Computed values

SevenNet-l3i5 (machine-learned potential) run on trigonal ZrTi3C2 [#164], neutral antisite zirconium on the titanium sublattice, 36-site supercell, all Δμ = 0 relative to the elemental phases finished: formation enthalpy = 0.24 eV
PBEsol run on TiTaMoIr, (110) film, about 9 Å thick finished: work function φ = 4.70 eV
HSEsol run on hexagonal CoNi3 (11-20) surface [#187], d_slab = 7.4 Å (remark: doubtful: the cells may be in different spin or electronic states, so their differences needn't come from the stated change) finished: DOS near EF (about ±0.2 eV) = 0.243 states/eV per atom, spin polarisation in the vicinity of the Fermi level = -5.03 %, largest on-site spin moment = 2.272 Bohr magnetons
SOGGA run on orthorhombic Ca2Rh4NiB4 [#69], gold-for-rhodium substitution (site 1 of 2), 1 out of 12 (remark: doubtful: it includes the strain energy of another functional's geometry) finished: substitution energy = 1.52 eV
HSE06 run on rhombohedral Mg4Pt2PdAu (10-10) surface [#166], d_slab = 6.5 Å finished: DOS near EF (about ±0.2 eV) = 0.265 states/eV per atom
rev-vdW-DF2 run on S [P212121], neutral S vacancy (site 1 of 4), 32-atom cell, from the pure elements finished: formation enthalpy = 0.18 eV
optB88-vdW run on rhombohedral In3Al2N2P3 (11-20) surface [#160], d_slab = 7.6 Å finished: ionization potential (IP) = 5.49 eV
PBEsol run on Ag4CuIn [Amm2], (010) surface, 5.9 Å film finished: γ_surf = 0.93 J m⁻²
r2SCAN run on orthorhombic BiSbV2O8 [#30] (remark: doubtful: the cell and its end members may not have kept one structure) finished: alloy formation enthalpy from the Pbcn parent compounds BiVO4 and SbVO4 = -5.613 meV atom⁻¹
r2SCAN run on zinc-blende scandium nitride finished: K0 = 150 GPa [lab value: ScN (Fm-3m): bulk modulus = 221 GPa (powder, synchrotron XRD in a diamond anvil cell to 53.9 GPa)]
rev-vdW-DF2 run on GaAlS2Se [Cmc21] finished: electron band mass = 0.21 mₑ
PBEsol run on HfSiTe [P4/nmm] finished: lattice parameter a = 3.643 Å, unit-cell parameter c = 9.462 Å, ρ_calc = 8.839 g/cc, avg. NN distance rNN = 2.746 Å, average distance d_avg from Te to the 5 nearest atoms = 3.040 Å [lab value: a = 3.67, c = 9.73 Å, density = 8.47 g/cm³ (calculated from lattice parameters)]
HSE06 run on tetragonal YZnRhGe2 [#119], neutral yttrium-site vacancy, 25-site supercell, all Δμ = 0 relative to the elemental phases (remark: doubtful: it includes the strain energy of another functional's geometry) finished: formation enthalpy = 4.58 eV
SOGGA run on tetragonal BaMnRhP2 (100) surface [#119], d_slab = 7.8 Å finished: work function φ = 3.82 eV
HISS run on orthorhombic SnZrS3 [#62] finished: theoretical lowest direct bandgap = 1.986 eV [lab value: band gap = 1.16 eV (powder, optical measurement)]
HSE06 run on orthorhombic Cd6Se5Te [#25], neutral cadmium-site vacancy (site 4 of 4), calculated in a cell of 24 atoms (remark: doubtful: the moment doesn't fit the electron count, so bands are partly filled on this k-mesh) finished: theoretical largest spacing between adjacent energy levels near the Fermi level = 1.070 eV, theoretical gap between the highest occupied and lowest unoccupied levels = 0.000 eV, net spin magnetisation per cell = 1.5 Bohr magnetons, largest on-site spin moment = 0.271 Bohr magnetons